Simulation summary

In experiments on Cs2O (R-3m), the volume is 33.10 Å³/atom (diffraction). GGA-PBEsol predicts that cesium oxide (Pnma, orthorhombic) has a volume per atom of 29.8 Å³ per atom.

MACE-MPA-0+D3(BJ) (machine-learned potential) gives Sr₃Bi₂Se₆ (R3̄m, rhombohedral) a volume per atom of 29.4 Å³ per atom.